DFT results

1. MoIr (space group P-6m2): rSCAN average volume per atom 15 Å3/atom; vs observed: MoIr (Pmma): volume = 14.64 Å³/atom (diffraction)
2. Sc2GaAlO6 (space group Cm): DFT (PBEsol) average volume per atom 11 Å3/atom
3. Nb3AsP2 (space group Cm), +3% biaxial strain in the (001) plane: PET-MAD-S 1.6 (machine-learned potential) average volume per atom 17 Å3/atom
4. CuSi2 (space group I4/mcm): DFT (PBEsol) average volume per atom 14 Å3/atom
5. In5Ga3O12 (space group P1): DFT (PBE) average volume per atom 12 Å3/atom
6. B1 cadmium telluride: DFT (PBEsol) average volume per atom 27 Å3/atom; vs observed: CdTe (F-43m): volume = 34.01 Å³/atom (diffraction)
7. KLiSe (space group P4/nmm), -0.8% uniaxial strain along [100]: PBE+D4 average volume per atom 24 Å3/atom; vs observed: unstrained KLiSe (P4/nmm): volume = 24.62 Å³/atom (diffraction)
8. LaFe2AsN (space group Cmcm), +1% biaxial strain in the (100) plane: MACE-MPA-0 (machine-learned potential) average volume per atom 15 Å3/atom
9. antifluorite magnesium plumbide, at 2 GPa: r2SCAN meta-GGA average volume per atom 25 Å3/atom; vs observed: Mg2Pb (Fm-3m) at ambient pressure: volume = 26.38 Å³/atom (293 K, diffraction)
10. Ti (titanium) (space group Fm-3m): DFT (PBE) average volume per atom 18 Å3/atom; vs observed: Ti (P63/mmc): volume = 17.66 Å³/atom (diffraction)
11. TaNbSe5 (space group Cmcm): DFT (PBE) average volume per atom 40 Å3/atom
12. Fe5B2Si (space group I4/mcm), +1.5% uniaxial strain along [001]: DFT (PBE) average volume per atom 10 Å3/atom
13. HfZr3O8 (space group P-4m2), -1.5% biaxial strain in the (001) plane: DFT (PBEsol) average volume per atom 11 Å3/atom
14. In2CTe (space group R-3m), at 1.5 GPa: PET-OMAD-S (machine-learned potential) average volume per atom 20 Å3/atom
15. Na2HCl (space group R-3m), +2% biaxial strain in the (0001) plane: PET-MAD-S 1.6 (machine-learned potential) average volume per atom 19 Å3/atom
16. Si2GeO6 (space group C222), +2% uniaxial strain along [100]: PBEsol+D3 average volume per atom 15 Å3/atom
17. MnCoNi2 (space group Pmmm), +0.5% biaxial strain in the (010) plane: PET-OMat-S (machine-learned potential) average volume per atom 11 Å3/atom
18. ZrTe2 (space group Pa-3): DFT-LDA average volume per atom 29 Å3/atom
19. HgZnS2 (space group P3m1): PBE+D3(BJ) average volume per atom 22 Å3/atom
20. As (arsenic) (space group Im-3m): PBE+D3 average volume per atom 19 Å3/atom; vs observed: As (R-3m): volume = 21.53 Å³/atom (diffraction)
21. normal spinel magnesium gallate, +3% biaxial strain in the (001) plane: DFT-LDA average volume per atom 10 Å3/atom
22. body-centered cubic lanthanum: SevenNet-l3i5 (machine-learned potential) average volume per atom 37 Å3/atom; vs observed: La (Fm-3m): volume = 37.03 Å³/atom (diffraction)
23. RuNi3Si4 (space group R3): r2SCAN meta-GGA average volume per atom 12 Å3/atom
24. AuSbAsBr (space group P3m1), at 2 GPa: PW91 average volume per atom 24 Å3/atom